Computed values

formula	symmetry	case	theory	remark	result	lab value
LiTiAg2	Fm-3m	-	PBEsol	-	E_form 0.03 eV per atom	-
ordered Mg0.25Cd0.5Zn0.25Se	Imm2	-	PBEsol	-	CBM effective mass 0.09 mₑ	-
TiWAg2S4	P3m1	1 GPa	PBE	-	atomic volume 17.9 A^3/atom	-
hexagonal diamond Si	P63/mmc	-	PBEsol	-	atomic volume 20.0 A^3/atom	Si (Fd-3m): volume = 20.02 Å³/atom (diffraction)
Zn2HgSeTe2	I-4m2	-	PBEsol	-	lowest zone-centre optic mode frequency (negative when imaginary) 28.51 1/cm	-
Fe2CoNi	P-6m2	under biaxial strain of +2% in the (11-20) plane, other dimensions fixed	PET-OMat-S (machine-learned potential)	-	E_strain 7.383 meV per atom; average in-plane stress (tensile positive) 3.921 GPa	-
MoWO5	Amm2	-	SevenNet-l3i5 (machine-learned potential)	-	lowest zone-centre optic mode frequency (negative when imaginary) 71.31 1/cm	-
MnPtNi6	P4/mmm	-	PBEsol	-	net magnetization 0.84 μ_B/atom	-
Mg3Ru2	P4132	(001) plane strained biaxially by -0.5%	PBE	-	mean density of states in a window of roughly ±0.4 eV centred on E_F 0.524 states/eV per atom; E_strain 0.473 meV per atom; average in-plane stress (tensile positive) -0.816 GPa	-
HfSiC2	P3m1	P3m1 configuration, 25% heteroatomic pairs	HSE06@PBE	-	theoretical VBM–CBM gap 1.88 eV	-
Cu3Au-type Pt3In	-	-	LDA	-	mean density of states in a window of roughly ±0.2 eV centred on E_F 0.727 states/eV per atom; mean Fermi speed 4.031 10⁵ m/s; Hill-averaged shear modulus G_H 79.13 GPa; E_Hill 214.4 GPa; elastic tensor component C11 318.9 GPa; elastic tensor component C12 208.5 GPa	-
ZrWMo4N6	P3m1	-1.2% uniaxial strain along [1-100]	PBEsol	-	mean density of states in a window of roughly ±0.4 eV centred on E_F 0.413 states/eV per atom; E_strain 2.301 meV per atom; uniaxial stress (+ tensile, − compressive) -5.876 GPa	-
LuPb2NbO6	P4/mmm	-	MACE-MPA-0 (machine-learned potential)	without LO-TO splitting	top zone-centre optical mode 748 1/cm	-
Ta5Al2C3	R-3m	-	PET-OMat-S (machine-learned potential)	-	atomic volume 13.9 A^3/atom	-
InSbSeTe2	-	2D sheet, -0.5% in-plane biaxial strain	HSEsol	doubtful	E_vac − E_VBM 5.88 eV	-
Cu2AuAl	Fm-3m	-	PBEsol	-	atomic volume 13.6 A^3/atom	-